Computed values

Th5Sn3 (P63/mcm, hexagonal) by r2SCAN => volume 31.3 Å³/atom; vs observed: volume 30.53 Å³/atom (diffraction)
Cd5ZnS6 (P3m1, trigonal), (0001) biaxial strain, ε = +0.5% by PBE => volume 25.6 Å³/atom